{"formula": "ScZrTe", "sg": "P4/nmm", "case": "tungsten-on-scandium substitution (W_Sc), site fraction 1/8", "xc": "optB88-vdW", "remark": "doubtful: it includes the strain energy of another functional's geometry", "energy of substitution [eV]": 3.7}
{"formula": "Rb₂KAu₃Bi₂", "sg": "R-3m", "xc": "r2SCAN", "a [Å]": 6.499, "unit-cell edge length c [Å]": 22.34}
{"formula": "ferroelectric orthorhombic ZrO₂", "case": "calcium-on-zirconium substitution (Ca_Zr), with 25% calcium", "xc": "TASK", "calculated largest gap near EF [eV]": 4.011, "calculated energy of the lowest unoccupied state relative to the highest occupied state [eV]": 0.000, "experiment": "ZrO2 (phase not stated): band gap 5.8 eV (gate oxide)"}
{"formula": "V₅Co₈", "sg": "R-3m", "xc": "r2SCAN", "remark": "doubtful; without LO-TO splitting", "highest-frequency Γ mode without LO–TO splitting [1/cm]": 402}
{"formula": "CdHgZn2Se4", "sg": "Pm", "xc": "r2SCAN", "arithmetic mean of the Voigt and Reuss shear moduli [GPa]": 20.95, "aggregate Young's modulus Y (VRH) [GPa]": 55.99, "maximum phonon frequency at Γ (simulation cell) [1/cm]": 215.4, "mixing energy relative to HgZnSe₂ and CdZnSe₂ in the Pmn21 structure [meV atom⁻¹]": 0.539, "ν_VRH": 0.336, "speed of sound (longitudinal, polycrystalline) [km/s]": 3.718}
{"formula": "PdNiF₆", "sg": "R-3", "case": "(10-10) slab, 5.7-Å-thick slab", "xc": "PBEsol", "E_vac − E_VBM [eV]": 7.9}
{"formula": "RuIr₂Si₂", "sg": "P-3m1", "xc": "PBEsol", "density of states N(E) averaged over approximately EF ± 0.2 eV [states/eV per atom]": 0.545, "arithmetic mean of the Voigt and Reuss shear moduli [GPa]": 108.2, "aggregate Young's modulus Y (VRH) [GPa]": 284.4, "elastic stiffness c11 [GPa]": 417.4, "elastic stiffness c12 [GPa]": 183.9, "elastic stiffness c13 [GPa]": 196.9}
{"formula": "CePd2Al2In6", "sg": "C2/m", "xc": "PET-OMat-S (machine-learned potential)", "arithmetic mean of the Voigt and Reuss shear moduli [GPa]": 24.08, "aggregate Young's modulus Y (VRH) [GPa]": 64.13, "maximum phonon frequency at Γ (simulation cell) [1/cm]": 281.6, "mixing energy relative to CePd₂Al₈ and CePd₂In₈ in the C2/m structure [meV atom⁻¹]": 26.24, "ν_VRH": 0.331, "speed of sound (longitudinal, polycrystalline) [km/s]": 3.596}
{"formula": "PtAg₂Cu₃", "sg": "R3m", "case": "(11-20) slab, 4.1-Å-thick slab", "xc": "PBEsol", "WF [eV]": 4.7}
{"formula": "rhombohedral BiFeO3", "sg": "R3c", "case": "Pt substituting for Bi, 1 in 8", "xc": "r2SCAN", "cell spin magnetic moment [μ_B]": 1, "highest spin magnetic moment among all atomic sites [μ_B]": 3.882}
{"formula": "NaAgCl₆", "sg": "P-1", "case": "bromine-on-chlorine substitution (Br_Cl) (3-fold site), site fraction 1/24", "xc": "rVV10", "energy of substitution [eV]": 0.2}
{"formula": "Y₂LuNi₃In₃", "sg": "Amm2", "xc": "WC", "remark": "doubtful: it includes the strain energy of another functional's geometry", "mixing energy relative to YNiIn and LuNiIn in the P-62m structure [meV atom⁻¹]": 1.541}
{"formula": "WIr₃Co₂", "sg": "C2/m", "case": "(110) slab, 10.1-Å-thick slab", "xc": "EV93", "WF [eV]": 4.1}
{"formula": "Nb₂Ru", "case": "thin (001)-oriented layer, thickness of about 10 Å, with substitution of the outermost Nb by Ta", "xc": "HISS", "calculated Eg [eV]": 0.0}
{"formula": "LiBaGaP₂", "sg": "C2/m", "case": "(100) slab, 10.8-Å-thick slab", "xc": "r2SCAN+D3(BJ)-ATM", "electron affinity (EA) [eV]": 2.5}
{"formula": "NiAs-type CoS", "sg": "P6₃/mmc", "case": "(10-10) slab, 8.6-Å-thick slab", "xc": "HISS", "density of states N(E) averaged over approximately EF ± 0.2 eV [states/eV per atom]": 0.379}
{"formula": "braggite (PdPt₃S₄)", "case": "neutral vacant sulfur site (Va_S), 32-atom host supercell", "xc": "optB88-vdW", "calculated energy of the lowest unoccupied state relative to the highest occupied state [eV]": 0.000}
{"formula": "Rb5H3Cl2", "sg": "C2/m", "case": "neutral Rb vacancy (12-fold site), 30-atom cell", "xc": "HSE06", "calculated largest gap near EF [eV]": 4.042, "calculated energy of the lowest unoccupied state relative to the highest occupied state [eV]": 0.000, "cell spin magnetic moment [μ_B]": 1, "highest spin magnetic moment among all atomic sites [μ_B]": 0.262}
{"formula": "1T-ZrTe₂", "sg": "P-3m1", "xc": "r2SCAN+D3(BJ)", "density of states N(E) averaged over approximately EF ± 0.4 eV [states/eV per atom]": 0.247}
{"formula": "BaCuAs", "sg": "I4₁md", "case": "(110) slab, 7.8-Å-thick slab", "xc": "PBEsol", "electron affinity (EA) [eV]": 2.9}
{"formula": "anti-CdI2-type Ti2O", "sg": "P-3m1", "case": "Pb substituting for Ti, 1 in 18", "xc": "r2SCAN", "density of states N(E) averaged over approximately EF ± 0.4 eV [states/eV per atom]": 0.407}
{"formula": "TiNb", "sg": "P4/nmm", "xc": "PBEsol", "volume [Å³/atom]": 17}
{"formula": "InGaS₃", "sg": "P6₁", "case": "molybdenum-on-gallium substitution (Mo_Ga), site fraction 1/6", "xc": "HSE06", "remark": "doubtful", "calculated largest gap near EF [eV]": 0.972, "experiment": "undoped InGaS3 (P61): band gap 2.73 eV (imaging spectroscopic ellipsometry)"}
{"formula": "CsKPdH₄", "sg": "I-4m2", "case": "(100) slab, 6.1-Å-thick slab", "xc": "AM05", "E_vac − E_VBM [eV]": 4.0}
{"formula": "TiNb₂Mo₃", "sg": "P4/mmm", "case": "chromium-on-niobium substitution (Cr_Nb), site fraction 1/8", "xc": "HSE06", "density of states N(E) averaged over approximately EF ± 0.4 eV [states/eV per atom]": 0.858}
{"formula": "LiBa₂CuP₂", "sg": "P-6m2", "case": "(11-20) slab, 4.3-Å-thick slab", "xc": "PBEsol", "E_surf [J/m^2]": 0.6}
{"formula": "ordered MgAs₀.₅Sb₁.₅", "sg": "Cmc2₁", "xc": "r2SCAN", "onset energy of strong light absorption (abs. coeff. 10/μm) [eV]": 0.860, "power reflection coefficient at 589 nm [%]": 30.65, "n(589 nm)": 3.177, "k at 589 nm": 0.936, "n(193 nm)": 1.353, "k at 193 nm": 2.250}
{"formula": "U₂PN₂", "sg": "P-3m1", "case": "(11-20) slab, 5.6-Å-thick slab", "xc": "LDA", "remark": "doubtful: it includes the strain energy of another functional's geometry", "E_surf [J/m^2]": 2.0}
{"formula": "TaTiW₂Mo₂", "sg": "I4/mmm", "xc": "MACE-MPA-0 (machine-learned potential)", "isotropic aggregate VS [km/s]": 2.666, "Debye characteristic temperature from elastic data [K]": 351.6}
{"formula": "TiW₂NbO₈", "sg": "Cmm2", "xc": "PET-OMat-S (machine-learned potential)", "remark": "doubtful: it relaxed to a cell whose proportions differ from the given one's by over 8%; without LO-TO splitting", "highest-frequency Γ mode without LO–TO splitting [1/cm]": 688}
{"formula": "TiMoCu", "sg": "P4/nmm", "case": "(100) surface, 7.8 Å film", "xc": "LDA", "calculated Eg [eV]": 0.0}
{"formula": "NaCl-type ScSe", "case": "rhodium-on-scandium substitution (Rh_Sc), site fraction 1/16", "xc": "r2SCAN+rVV10", "density of states N(E) averaged over approximately EF ± 0.4 eV [states/eV per atom]": 0.568}